First-principles data

## BaMg₂Si₂O₇ [C2/c, no. 15], uniaxial strain ∥ [100]: +2%
PBEsol results
volume: 13.2 Å3/atom
experiment: unstrained BaMg2Si2O7 (C2/c): volume 13.19 Å³/atom (diffraction)

## TiCu₂ [Cmmm, no. 65]
PBEsol results
volume: 13.1 Å3/atom

## Ca₂Pd₄As₃Sb [P4̄m2, no. 115]
PET-OMat-S (machine-learned potential) results
volume: 20.3 Å3/atom

## FeNb2Ga2 [P4/mbm]
PET-OMat-S (machine-learned potential) results
volume: 15.8 Å3/atom

## hexagonal WC [P-6m2], -3% uniaxial strain along [11-20]
SOGGA results
volume: 10.1 Å3/atom
experiment: unstrained WC (P-6m2): volume 10.38 Å³/atom (diffraction)

## molybdenum(IV) telluride (MoTe₂) [P2₁/m, no. 11], at a pressure of 2 GPa
rev-vdW-DF2 results
volume: 24.4 Å3/atom
experiment: MoTe2 (P63/mmc) at ambient pressure: volume 24.96 Å³/atom (diffraction)

## NiAgSn₈ [C222, no. 21]
PET-OMat-S (machine-learned potential) results
volume: 25.1 Å3/atom

## TaCu₅ [C2/m, no. 12]
MACE-MPA-0 (machine-learned potential) results
volume: 13.1 Å3/atom

## AgCu₂S₂O₁₀ [C2/m, no. 12], uniaxial strain ∥ [010]: -3%
r2SCAN results
volume: 11.8 Å3/atom

## scheelite-type lead(II) tungstate, uniaxial strain ∥ [001]: +1%
PBEsol results
volume: 14.9 Å3/atom
experiment: unstrained PbWO4 (I41/a): volume 14.91 Å³/atom (1 K, diffraction)

## Ag₂SiTe₃ [Imm2, no. 44]
r2SCAN+SOC results
volume: 30.6 Å3/atom

## FeNb₂S₆ [Cm, no. 8], uniaxial strain ∥ [010]: -1.6%
PET-OMat-S+D3(BJ) (machine-learned potential) results
volume: 17.2 Å3/atom

## VCo₂Pb [Fm3̄m, no. 225]
PBEsol results
volume: 13.7 Å3/atom

## CsFeI₂Br [C2/m, no. 12], FM configuration
r2SCAN results
volume: 42.5 Å3/atom

## CdSnBi2 [Fm-3m], at 1.5 GPa
LDA results
volume: 26.2 Å3/atom

## Zr₅VC₆ [C2/m, no. 12]
r2SCAN results
volume: 12.4 Å3/atom

## CuNiO₂ [I4₁22, no. 98], biaxially strained by +3% in the (100) plane
HISS results
volume: 10.2 Å3/atom

## Co₃Ni [P6̄m2, no. 187], biaxially strained by -0.5% in the (0001) plane
r2SCAN-L results
volume: 10.6 Å3/atom

## ZnGe₂O₅ [C2/c, no. 15]
MACE-MPA-0 (machine-learned potential) results
volume: 11.8 Å3/atom

## NbPd₆Cu [Amm2, no. 38], biaxially strained by +1% in the (010) plane
HSE06 results
volume: 15.0 Å3/atom

## helium (He) [Im3̄m, no. 229], at a pressure of 1.5 GPa
r2SCAN+D3(BJ) results
remark: doubtful: two programs disagree under rVV10
volume: 10.9 Å3/atom

## Ga2B2N3P [R3m]
r2SCAN results
volume: 10.2 Å3/atom

## ScGaNb₂O₈ [P1̄, no. 2], biaxially strained by +4.5% in the (010) plane
CHGNet 0.3.0+D3(BJ) (machine-learned potential) results
volume: 11.8 Å3/atom

## In3AlNAs3 [P3m1], -1.2% biaxial strain in the (0001) plane
r2SCAN+SOC results
volume: 23.2 Å3/atom